First-principles data

formula	symmetry	case	measured	method	remark	average volume per atom [Å^3/atom]
Lu6O3N2	#12	-1.5% biaxial strain in the (100) plane	-	r2SCAN	-	14.0
C4H2N2Te4	#14	at 4.5 GPa	-	r²SCAN+rVV10	doubtful: it relaxed to a cell whose proportions differ from the given one's by over 8%	15.3
LaRhNiSnSb	P4/nmm	-1% biaxial strain in the (100) plane	-	PET-OMat-S (machine-learned potential)	-	20.7
Ga3LiCa	#119	-4.5% uniaxial strain along [100]	-	HSE06	-	19.5
InAlW2S8	#12	C2/m order with 0% unlike pairs	-	PBEsol	-	18.9
Cu3Zr5	#123	-	-	MACE-MPA-0 (machine-learned potential)	-	19.1
m-ZrO2	-	-1.5% uniaxial strain along [001]	unstrained ZrO2 (P21/c): volume = 11.74 Å³/atom (diffraction)	r2SCAN	-	11.7
Zn4FePt5	#123	-	-	PET-OMat-S (machine-learned potential)	-	14.5
Pd8CuAuIn6	I4/mmm	-1% uniaxial strain along [100]	-	PET-OMat-S (machine-learned potential)	-	17.3
NiLuLiGe	#216	-	-	LAK	-	15.2
H4Hg2N2BrCl	#25	+2.4% biaxial strain in the (001) plane	-	PET-OMAD-S (machine-learned potential)	-	15.7
In2SnTe	Pmn21	-	-	PBEsol	-	36.0